First-principles data

SevenNet-l3i5 (machine-learned potential) gives Cu2NCl (P-6m2) (remark: doubtful: it includes the strain energy of another functional's geometry) a ΔH_f of 0.51 eV per atom.
In experiments on CaTiO3 (Pnma), the formation enthalpy is -1660.6 kJ/mol (298 K). revTPSS predicts that orthorhombic calcium titanium oxide (Pnma) (remark: doubtful: it includes the strain energy of another functional's geometry) has a ΔH_f of -3.19 eV per atom.
PBEsol+DMFT predicts that CoNi (Pnma) has a long-time d-shell moment in the paramagnet (maximum over sites) of 1.075 Bohr magnetons, a max. instantaneous d moment of 1.692 Bohr magnetons and a mass enhancement m*/m of 2.609.
HSE predicts that Cd4Mg4Se7Te (Pmm2) has a calculated band gap of 2.17 eV.
r²SCAN gives FeBiO4 (I4_1/a) a ΔH_f of -1.15 eV per atom.
HSE gives Ga6As3P2Sb (Cm) a calculated smallest valence-to-conduction band gap at the same k-point of 1.091 eV and a median optical transition energy E_med of 3.996 eV.
MACE-MPA-0 (machine-learned potential) gives Ca5Tl4Sn (P4/mmm) a c44 of 22.95 GPa, an isotropic Poisson ratio (VRH) of 0.247, a longitudinal acoustic velocity (polycrystalline average) of 2.892 km s⁻¹, a transverse acoustic velocity v_T in polycrystalline form of 1.677 km s⁻¹ and a Debye temperature from elastic wave velocities of 179.5 K.
GGA-PBEsol predicts that La2FeTiSe6 (Fm-3m) has a ρ of 6.364 g/cc, a ⟨d_NN⟩ of 2.576 Å, an a-axis lattice constant of 9.629 Å and a mean bond length between the Ti site and its 6 nearest neighbours of 2.458 Å.
When WPbO4 (I41/a) is measured, the band gap is 4.7 eV (thermoluminescence and photocurrent). GGA-PBEsol gives WPbO4 (P2_13) a calculated band gap of 4.41 eV.
rVV10 gives C2H2N4O12 (P2_1/c) (+2.4% biaxial strain in the (010) plane, other dimensions held) (remark: doubtful) a hole conductivity effective mass (directional harmonic mean) of 4.529 m_0.
HLE17 predicts that MgHf2B6 (P6/mmm) has an electronic DOS in a window of about ±0.2 eV centered on the Fermi energy of 0.165 states/eV per atom.
r²SCAN predicts that Sc2CrNi9 (P4/mmm) has a net magnetic moment μ of 0.08 μ_B/atom.
GGA-PBEsol predicts that Co4Ag (R-3m) (on the lattice of Co4Cu) has a net magnetic moment μ of 1.23 μ_B/atom.
HSEsol+SOC predicts that CaLaSe2 (P4/mmm) (-0.75% biaxial strain in the (001) plane) has a volume of 26.2 Å³/atom.
DFT-LDA predicts that Ni4BGe (P4/mmm) has a volume of 10.8 Å³/atom.
GGA-PBEsol predicts that PdNi6 (R-3m) has a net magnetic moment μ of 0.57 μ_B/atom.
MACE-MPA-0 (machine-learned potential) predicts that orthorhombic SrCuO2 (-1% uniaxial strain along [010]) has a strain energy of 0.530 meV per atom and an applied uniaxial stress (σ > 0 for tension) of -1.222 GPa.
GGA-PBEsol predicts that GdRhGa (P-62m) has an a-axis lattice constant of 7.099 Å, a c-axis lattice parameter of 3.851 Å, a ρ of 9.778 g/cc, a ⟨d_NN⟩ of 2.725 Å and a shortest interatomic distance involving Rh of 2.609 Å.
DFT-LDA predicts that LaReIn5 (P4/mmm) has a ΔH_f of -0.14 eV per atom.
r²SCAN gives TiSiGe (Amm2) (-0.75% biaxial strain in the (010) plane) a maximum first-shell bond length around germanium of 3.239 Å and a (010) out-of-plane strain of 0.467 %.
GAM gives FeTi2Ge2 (P4/mbm) (remark: doubtful: it relaxed to a cell whose proportions differ from the given one's by over 8%) a ΔH_f of -0.42 eV per atom.
Experimentally, SiO2 (amorphous) has an electron mass of 0.5 m_e (film, tunnelling effective mass, thermally grown thin oxide, Fowler-Nordheim tunnelling). HSE predicts that SiO2 (Cc) (+1.5% biaxial strain in the (001) plane, other dimensions held) has an electron effective mass m* of 0.58 m_0.
r2SCANh predicts that Ga2Al2P3Sb (Cm) has a calculated band gap of 1.50 eV.
GGA-PBEsol predicts that Sc5C (R-3m) has an electronic DOS in a window of about ±0.2 eV centered on the Fermi energy of 1.377 states/eV per atom.
GFN1-xTB (tight binding) predicts that Co6ZrSi4 (P-6m2) has a volume of 12.5 Å³/atom.
HISS gives Ti2NbMoSe8 (Cm) a highest spin magnetic moment among all atomic sites of 1.528 Bohr magnetons.
In the lab, LaScO3 (Pnma) shows a volume of 13.31 Å³/atom (diffraction). r²SCAN predicts that cubic perovskite lanthanum scandate (Pm-3m) has a volume of 13.3 Å³/atom.
OFR2 predicts that CoAg2Ni6Cu6 (Fmm2) (at 2 GPa) has a net magnetic moment μ of 0.32 μ_B/atom.
r²SCAN gives Sc3O4Br (P4/mmm) (remark: doubtful) a hole conductivity effective mass (directional harmonic mean) of 0.954 m_0.
DFT-LDA predicts that Zr2TiS6 (P-31c) (remark: doubtful: it includes the strain energy of another functional's geometry) has a ΔH_f of -1.59 eV per atom.
As measured, YVO4 (I41/amd) at ambient pressure has a volume of 13.28 Å³/atom (diffraction). HSE gives scheelite-type yttrium orthovanadate (at 1.5 GPa) a volume of 11.6 Å³/atom.
GGA-PBEsol gives Mn3Ni7 (C2/m) (remark: not the ground state) a calculated band gap of 0.00 eV.